Computed values

Calculations on a (10-12) slab of ThCsSe2 (space group P63/mmc, no. 194) with r²SCAN+rVV10 yield an E_vac − E_F of 2.48 eV.
Calculations on ReNa3N3 (space group P21/c, no. 14) (compare: mixture) with BEEF-vdW yield an E_f (BEEF-vdW) of -0.344 eV/atom, a formation energy uncertainty from the BEEF-vdW ensemble of 0.190 eV/atom, an ensemble uncertainty of the reaction energy for formation from the competing phases of 22 meV/atom and a share of ensemble functionals that energetically favor it over the mixture of competing phases of 92 %.
Calculations on Bi3GeS6 (space group Cmc21) with HSE06 with spin-orbit coupling yield a calculated bandgap energy of 0.00 eV.
With r²SCAN+rVV10, we obtain for Sc11Ge10 (space group I4/mmm, no. 139) a mean atomic volume of 19.1 Å³ per atom.
With r²SCANh, we obtain for ZnAl2O4 spinel (space group Fd-3m) a mean atomic volume of 9.3 Å³ per atom. Measurements on ZnAl2O4 (Fd-3m) find a volume of 9.44 Å³/atom (diffraction).
Calculations on a (110) slab of TiFe2Si (space group Fm-3m, no. 225) with HSE06, as a correction to r²SCAN+rVV10 yield an IP (HSE06) of 4.67 eV and a depth of the HSE06 conduction band minimum below the vacuum level of 2.74 eV.
Calculations on Mg4TeSe3 (space group R3m, no. 160) with r²SCAN+rVV10 yield a formation enthalpy of -1.33 eV/atom.
Calculations on LaSnTe (space group P4/nmm) with r2SCAN yield a mean atomic volume of 32.0 Å³ per atom.